1. RhAs3 (Im-3): PBE0 unit-cell edge length a 8.451 Å; vs lab value: a = 8.443 Å (skutterudite, 298 K)
2. FeSiO3 (Pbca): B3LYP unit-cell edge length a 5.367 Å, cell parameter along the b axis 18.568 Å, c-axis length 9.300 Å; vs lab value: a = 5.237, b = 18.418, c = 9.078 Å (297 K, diffraction, on the paper's own axes)
3. olivine-type Cd2GeO4 (Pnma): HSE06 calculated direct band gap 2.83 eV
4. CrB-type ZrNi: revTPSS unit-cell edge length a 3.263 Å, cell parameter along the b axis 9.900 Å, c-axis length 4.027 Å; vs lab value: a = 3.268, b = 9.937, c = 4.101 Å (diffraction, on the paper's own axes)
5. Cr3Si-type V3Ge: LDA formation enthalpy -0.39 eV per atom; vs lab value: formation enthalpy = -141.2 kJ/mol, or -0.3659 eV/atom (cubic, 298 K)
6. La3CuGeSe7 (P6_3, no. 173): r²SCAN+rVV10 unit-cell edge length a 10.718 Å, c-axis length 6.154 Å; vs lab value: a = 10.62 Å (hexagonal)
7. rutile-type CrO2: HSEsol average volume per atom 9.1 Å³/atom; vs lab value: volume = 9.50 Å³/atom (diffraction)
8. NdB4 (P4/mbm, no. 127): PBE0 unit-cell edge length a 7.212 Å, c-axis length 4.105 Å; vs lab value: a = 7.22, c = 4.102 Å
9. Ce7Ni3 (P6_3mc, no. 186): PBE B_0 51 GPa; vs lab value: bulk modulus = 24.6 GPa (at room temperature, by x-ray diffraction under pressure, on a powder)
10. RuIn3 (P4_2/mnm, no. 136): revPBE longitudinal wave velocity v_l 4.21 km/s, transverse speed of sound 2.42 km/s, characteristic Debye temperature Θ 278 K; vs lab value: Debye temperature = 258 K (single crystal, calorimetric, specific heat)
11. T′-phase Nd2CuO4: LAK unit-cell edge length a 3.992 Å, c-axis length 12.387 Å; vs lab value: a = 3.94, c = 12.15 Å (tetragonal)
12. hcp Tc (P63/mmc): r²SCAN cohesive energy 6.26 eV per atom; vs lab value: cohesive energy = 657 kJ/mol